Simulation summary

Task: estimate the HSE06+D3(BJ) result for monoclinic Hf1 N2 Y2 (C2/m, No. 12).
Answer: volume 16.0 Å³/atom

Q: What does r²SCAN give for orthorhombic Ca1 Ge1 Pd1 Ru1 Si1 (C2221, No. 20)?
A: The volume is 17.5 Å³/atom.

Q: What does HSE03 give for orthorhombic C1 Lu4 S2 (Cmmm, No. 65)?
A: The volume is 20.8 Å³/atom.

Q: What does PET-OMAD-S (machine-learned potential) give for CaZnPtGe2 (I-4m2)?
A: The volume is 18.2 Å³/atom.

Task: estimate the HISS+SOC result for monoclinic Ag1 Cu1 In2 Ni1 (Cm, No. 8).
Answer: volume 17.5 Å³/atom

Task: estimate the r²SCAN result for AuAg (Pmma).
Answer: volume 17.4 Å³/atom

Task: estimate the PET-MAD-S 1.6 (machine-learned potential) result for hexagonal Ba2 Ga1 Si1 Zn2 (P-6m2, No. 187).
Answer: volume 27.6 Å³/atom

Q: What does r²SCAN give for tetragonal Al1 Ca3 In2 (P4/mmm, No. 123)?
A: The volume is 27.3 Å³/atom.

Q: What does r²SCAN+SOC give for Zn2Sc2Zr (I4/mmm)?
A: The volume is 19.8 Å³/atom.

Task: estimate the r²SCAN result for Nb5Cu (P4/mmm).
Answer: volume 17.0 Å³/atom

Q: What does HSE give for tetragonal Au2 Hg1 Sn1 Te4 (I-42m, No. 121)?
A: The volume is 33.2 Å³/atom.

Q: What does r²SCAN give for L10 NiFe (P4/mmm) (+1.5% uniaxial strain along [100])?
A: The volume is 11.2 Å³/atom.
Measurements on unstrained NiFe (P4/mmm) find a volume of 11.49 Å³/atom (diffraction).

Q: What does r²SCAN+SOC give for Au7Ga (Fm-3m)?
A: The volume is 17.2 Å³/atom.

Task: estimate the PET-OMAD-S (machine-learned potential) result for rhombohedral As1 Ca2 Rh3 (R-3m, No. 166) (+1% biaxial strain parallel to (0001)).
Answer: volume 17.4 Å³/atom

Task: estimate the r²SCAN result for orthorhombic Hg1 S1 Te1 Zn1 (I212121, No. 24).
Answer: volume 26.9 Å³/atom

Task: estimate the GGA-PBEsol result for monoclinic As1 Ga2 In1 N1 Sb1 (Cm, No. 8).
Answer: volume 21.4 Å³/atom

Task: estimate the PET-OMat-S (machine-learned potential) result for rhombohedral Ge4 Hf4 Ni1 Pt3 (R3m, No. 160).
Answer: volume 18.9 Å³/atom

Task: estimate the r²SCAN result for In3Ga2AlAs6 (Pmm2).
Answer: volume 25.5 Å³/atom

Q: What does r²SCAN give for hexagonal As1 Ti1 (P63/mmc, No. 194) (at 2.5 gigapascals)?
A: The volume is 16.9 Å³/atom.

Task: estimate the HSE06+D3(BJ) result for triclinic H1 In1 Se1 (P1, No. 1).
Answer: volume 23.3 Å³/atom

Task: estimate the GGA-PBEsol result for rhombohedral S3 Te1 Zn4 (R3m, No. 160) (uniaxially strained by -1.5% along [0001]).
Answer: volume 21.1 Å³/atom

Task: estimate the SevenNet-0 (machine-learned potential) result for monoclinic Ag2 C1 S3 (P21/m, No. 11).
Answer: volume 21.4 Å³/atom

Task: estimate the PET-OMat-S (machine-learned potential) result for tetragonal C1 Ge4 Sn1 (I-4m2, No. 119).
Answer: volume 21.2 Å³/atom

Task: estimate the HSE result for Rb3TeF (Pm-3m) (+3% biaxial strain in the (001) plane).
Answer: volume 35.8 Å³/atom